Within PBE, the (101) surface plane of TlSe-type TlInTe2 (space group I4/mcm, no. 140) (5.4 Å thin film) is found to have an electron affinity of 3.89 eV.
Within PBEsol, the (010) surface of HfTiN (space group Cmmm) (11.3 Å film) is found to have a density of states within about 0.2 eV of the Fermi level of 0.830 states/eV per atom.
CuAl5O8 (space group Pmna, no. 53) was studied in rigid-ion Morse (force field), where its bulk modulus equals 255 GPa.
Within r2SCAN, the (001) surface plane of B19 WIr (space group Pmma, no. 51) (4.9 Å thin film) is found to have a density of states within about 0.2 eV of the Fermi level of 0.917 states/eV per atom.
Within r2SCAN, neutral Te on the Ge site in a sheet of GeSb2Te4 (28 atoms per supercell) (remark: doubtful) is found to have an ionization energy of 4.50 eV.
Within PBEsol, the (010) surface of VGeSn (space group Fdd2) (9.0 Å film) is found to have a net moment of 0.26 μB/atom.
Within PW91, the (110) surface plane of Mg2PtAg (space group P4/mmm, no. 123) (8.8 Å thin film) (remark: doubtful: it includes the strain energy of another functional's geometry) is found to have a surface energy of 0.94 J/m2.
Within LDA, Bi incorporated on the Si sublattice (next to 6 Si, 1 Ti, 3 W and 2 Zr) in ZrW2TiSi4 (space group Pmm2, no. 25) (1/16 substitution) is found to have a density of states within about 0.4 eV of the Fermi level of 0.594 states/eV per atom.
The (11-20) surface of VWCN (space group R3m) (7.6 Å film) was studied in r2SCAN, where its work function equals 4.16 eV.
The (001) surface plane of HT-clinoenstatite MgSiO3 (4.9 Å thin film) was studied in MACE-MPA-0+D3(BJ) (machine-learned potential), where its surface energy equals 1.29 J/m2.
A (100) film of ZrO2 (approximately 8 Å thick, with S on the outermost O sites) was studied in PBEsol, where its calculated smallest direct gap equals 1.803 eV.
Within PBE+D3(BJ), the (11-20) surface of MgZnSSe (space group R3m) (6.0 Å film) is found to have a calculated band gap of 2.78 eV.
Within PBEsol, Na6SnWO8 (space group P2, no. 3) is found to have a lattice constant a of 5.451 Å, a lattice constant b of 6.601 Å and a lattice constant c of 5.783 Å.
A neutral O vacancy defect (site 1 of 8) in SiO2 (space group P1, no. 1) (supercell of 24 atoms, under silicon-rich conditions) was studied in PET-OMAD-S+D3(BJ) (machine-learned potential), where its defect formation energy equals 1.35 eV.
The (010) surface plane of GeSiO4 (space group Cmmm, no. 65) (12.2 Å thin film) was studied in r2SCAN+D3(BJ), where its ionization energy equals 8.12 eV.
A neutral Al vacancy defect (site 1 of 3) in InAl3O6 (space group R3, no. 146) (40-atom cell, chemical potentials of the pure elements) was studied in WC (remark: doubtful: it includes the strain energy of another functional's geometry), where its defect formation energy equals 12.04 eV.
The (100) surface of monoclinic CoGe (space group C2/m) (17.1 Å film) was studied in PET-OMat-S (machine-learned potential), where its surface energy equals 1.65 J/m2.
The (11-20) surface of In2NP (space group P3m1) (7.8 Å film) was studied in r2SCAN, where its ionization energy equals 5.40 eV.
Within r2SCAN+rVV10, brucite H2MgO2 (space group P-3m1, no. 164) is found to have a volume of 7.8 Å³/atom. Experimentally, H2MgO2 (P-3m1) has a volume of 8.20 Å³/atom (diffraction).
Within r2SCAN, TiSiO4 (space group Cmmm, no. 65) is found to have a volume of 9.1 Å³/atom.
The (010) surface plane of NbWGe2Si2 (space group Cm, no. 8) (4.9 Å thin film) was studied in PBEsol, where its mean distance to the nearest neighbour equals 2.551 Å, its distance between the film's outermost nuclei equals 3.446 Å and its shortest distance between two atoms equals 2.389 Å.
Within PBE0@PBE, the (10-11) surface plane of BaCd2P2 (space group P-3m1, no. 164) (3.4 Å thin film) is found to have a calculated band gap of 2.43 eV. As measured, bulk BaCd2P2 (P-3m1) has a band gap of 1.46 eV (powder, photoluminescence).
The (010) surface of W5Mo (space group Cmmm) (6.7 Å film) was studied in PBEsol, where its surface energy equals 3.59 J/m2.
Within PBE, Nb incorporated on the Mo sublattice in TaWMo2 (space group Fm-3m, no. 225) (1/16 substitution) is found to have a density of states within about 0.4 eV of the Fermi level of 0.490 states/eV per atom.